Formula  Symmetry  System  Theory  Remark  Result  observed
ScInPbCl6  P312  -  DFT (r2SCAN)  -  effective mass of electrons 3.63 m_e  -
Ag1 Sc2 Zn1  Cmcm  -  DFT (PBEsol)  -  formation energy -0.34 eV/atom  -
Ba2 H3 N3 Sr4  C2/m  (010) plane strained biaxially by +0.5%  vdW-DF2  doubtful  directional harmonic mean hole mass ⟨1/m_h*⟩⁻¹ 3.295 m_e  -
XeC2O4F2  C2/m  -3% biaxial strain in the (100) plane  HSE06+D3(BJ)  -  effective mass of electrons 2.21 m_e  -
ZrAgSn  P-62m  on the lattice of ZrAgAl  DFT (PBEsol)  -  bulk modulus B 188 GPa  -
ordered CGe0.5Si0.5  R3m  -  r2SCAN+rVV10  -  calculated E_gap 0.00 eV  -
Al3 Ga2 In1 N6  P3m1  -  DFT (PBEsol)  -  Debye temperature (elastic) 646.1 K  -
S1 Se5 Sn2 Ti1  P3m1  -  r2SCAN+rVV10  doubtful  effective mass of electrons 0.39 m_e  -
Ca2 O8 Sn1 Ti2  C2/m  -3% strain applied along the [001] axis  r2SCAN+D3(BJ)-ATM  -  atomic volume 12.7 Å³ per atom  -
F8 Ta1 Tl1  Amm2  -  GW (G₀W₀@r2SCAN)  -  calculated E_g^dir 4.888 eV; median energy of optical excitations 13.18 eV  -
C8H2Cl4O4  C2/m  at a pressure of 4.5 GPa  DD-RSH-CAM  -  calculated E_gap 5.59 eV  -
Co4 Ir1 Ta1  F-43m  -  DFT (PBEsol)  -  density of states within about 0.2 eV of the Fermi energy 1.627 states/eV per atom; electron spin polarization in an energy window around E_F -57.83 %; largest local magnetic moment (spin contribution) 1.317 μ_B  -
C10H24P2O4  C2/m  -2% uniaxial strain along [001]  r2SCAN+D3(BJ)  -  atomic volume 9.3 Å³ per atom  -
As1 P3  R3m  (0001) plane strained biaxially by -2.25%  HSE06+D3(BJ)  -  calculated E_gap 0.47 eV  -
Al2 C1 Nd2 Ru2  C2/m  -  DFT (PBEsol)  -  average Nd-site bond length (2 nearest neighbors) 2.709 Å  -
Ag4 Al2 Y3  C2/m  -  PET-OMat-S (machine-learned potential)  -  wavenumber of the lowest-lying optical phonon at the Brillouin zone centre (negative if imaginary) 33.81 1/cm  -
Mo1 Nb1 Te4  P-3m1  (0001) plane strained biaxially by +2%  GAM  -  density of states within about 0.4 eV of the Fermi energy 0.469 states/eV per atom  -
Al7P5Sb2  R3m  -  DFT (r2SCAN)  -  effective mass of electrons 0.34 m_e  -
Nb4Pt3Rh  Pmmm  -  hybrid DFT (HSE06)  -  density of states within about 0.2 eV of the Fermi energy 0.501 states/eV per atom  -
Ge1 K2 Pb1 Se4 Sn1  Cm  -  hybrid DFT (HSE06)  -  calculated E_g^dir 1.407 eV; median energy of optical excitations 4.189 eV  -
Mg2SnCdS4  C2/m  -  DFT (PBEsol)  -  directional harmonic mean hole mass ⟨1/m_h*⟩⁻¹ 0.580 m_e; G_VRH 38.84 GPa; VRH Young's modulus 99.17 GPa; ν_VRH 0.277; longitudinal sound velocity v_l (polycrystalline) 5.405 km/s  -
Ga3 In1 P2 Sb2  Cmm2  -3% strain applied along the [100] axis  hybrid DFT (HSE06)  -  calculated E_g^dir 0.384 eV  -
Ag2 Au1 Rb1 S2  C2/m  C2/m chemical order, 33% hetero-pairs  hybrid DFT (HSE06)  -  formation energy -0.52 eV/atom  -
Au1 In3 Pd12  P4/mmm  -  PET-OMat-S (machine-learned potential)  -  atomic volume 16.3 Å³ per atom  -
Ba1 Lu1 O8 P2  P-3m1  -  GAM  -  formation energy -2.50 eV/atom  -
Ba1 S2 Y2  I4/mmm  -  v2-sregTM  -  density of states within about 0.2 eV of the Fermi energy 0.860 states/eV per atom  -
C1 Cd1 Mn1 Sc2  P4/mmm  -  DFT (LDA)  not the ground state; doubtful  wavenumber of the lowest-lying optical phonon at the Brillouin zone centre (negative if imaginary) 93.61 1/cm  -
ordered Cd0.25Mg0.75Se  I-42m  -  MACE-MPA-0 (machine-learned potential)  -  bulk modulus B 46 GPa  -
Pt3 Si1  C2/m  (001) plane strained biaxially by -1.5%  CHGNet 0.3.0 (machine-learned potential)  -  atomic volume 15.3 Å³ per atom  -
Bi1 Ca2 O6 Pb1  R3  (10-10) plane strained biaxially by -1%  DFT (PBEsol)  -  atomic volume 14.4 Å³ per atom  -
F2 Ga1 H4 La1  I4/mmm  -  SevenNet-0 (machine-learned potential)  -  bulk modulus B 23 GPa  -
MgFe2O4  Imma  -  hybrid DFT (HSE06)  -  atomic volume 10.4 Å³ per atom  MgFe2O4 (P4122): volume 9.98 Å³/atom (diffraction)